First-principles data

HSE06 predicts that Cd2SiTe4 (I-42m) has a calculated energy gap of 2.26 eV.

PBEsol gives Hf4TaW3Si4 (I-42m) (-2.25% biaxial strain in the (001) plane) a calculated energy gap of 0.00 eV.

GW (G₀W₀@r²SCAN) gives Li2CdSnBr6 (R3) a calculated energy gap of 4.08 eV.

HISS gives MoAlSi (P3_212) (on the lattice of TaAlSi) a calculated energy gap of 0.00 eV.

PBEsol+DMFT predicts that NbSnPtS6 (P3m1) has a calculated energy gap of 0.00 eV.

PBEsol gives Cs2Ag2TiS4 (C222) a calculated energy gap of 1.49 eV. In experiments on Cs2Ag2TiS4 (P42/mcm), the optical gap is 2.44 eV (at an unstated temperature, from optical measurements).

r2SCAN gives CaAs2N4 (Cc) a calculated energy gap of 2.61 eV.

HSE06 predicts that MnOsAl (P4/nmm) has a calculated energy gap of 0.00 eV.

PBEsol0 gives ordered Ba2ZnSb1.5P0.5 (Cm) (on the lattice of Ba4Zn2As3P) a calculated energy gap of 1.30 eV.

MS-PBEl predicts that NbTi2Mo5 (I4/mmm) has a calculated energy gap of 0.00 eV.

HSE06+D3(BJ) predicts that I8BrCl3 (P1) (-0.75% biaxial strain in the (100) plane) has a calculated energy gap of 2.35 eV.

r2SCAN predicts that Ba2Cu3AgO4 (C2/m) has a calculated energy gap of 1.87 eV.

PBEsol+D3(BJ) gives Mg2Al2Te4Se (P-3m1) (+1% uniaxial strain along [1-100], other dimensions held) a calculated energy gap of 0.83 eV.

HSE06 predicts that Ag2ScF5 (Immm) has a calculated energy gap of 3.49 eV.

HSE06 predicts that YPdHgGe2 (F222) has a calculated energy gap of 0.00 eV.

AM05 gives CuSi (Immm) (at 10 GPa) a calculated energy gap of 0.00 eV.

r²SCAN0 gives FrScO2 (I-42d) a calculated energy gap of 5.81 eV.

r²SCAN0 predicts that Cs2Li4Br5Cl (I-42m) has a calculated energy gap of 6.93 eV.

HSEsol+SOC predicts that In4N3P (P3m1) has a calculated energy gap of 0.00 eV.

HSE06 predicts that LuCoSi (P4/nmm) has a calculated energy gap of 0.00 eV.

HSE03 predicts that CdSiF6 (R-3) has a calculated energy gap of 7.16 eV.

PBEsol+DMFT predicts that Zr2Nb2VN5 (P3m1) (on the lattice of Ta2Nb2VN5) has a calculated energy gap of 0.00 eV.

LDA gives Cu2B2SSe3 (C2) a calculated energy gap of 1.33 eV.

QSGW predicts that AgCN (R3m) has a calculated energy gap of 6.99 eV.